{"compound": "MnAl6", "space_group": "Cmcm", "system": "Cd substituting for Mn, 1 in 6", "method": "rMS-RPBEl", "average DOS within approximately ±0.4 eV of the Fermi level [states/eV per atom]": 0.339}
{"compound": "triclinic double perovskite MoMgSr2O6", "method": "PBEsol", "a [Å]": 5.533, "unit-cell parameter b [Å]": 5.533, "c [Å]": 5.575, "lab value": "a = 5.569 Å (neutron powder diffraction, on the paper's own axes)"}